Simulation summary

Q: What does PBE+D3(BJ) give for an ultrathin sheet of WMoS<sub>4</sub> (Cm) (1L)?
A: The theoretical band gap is 1.8 eV.
As measured, WMoS4 (alloy, P63/mmc) has an optical gap of 1.87 eV (1 layer, reflectance contrast at room temperature).